Calculated properties

compound, symmetry, case, theory, volume per atom [Å³/atom], observed
SrCO3, R3m, -1.5% uniaxial strain along [0001], PBE0-1/3, 12.8, unstrained SrCO3 (Pnma): volume = 12.76 Å³/atom (diffraction)
chalcopyrite-type CuPN2, -, -, PET-OMat-S (machine-learned potential), 9.8, -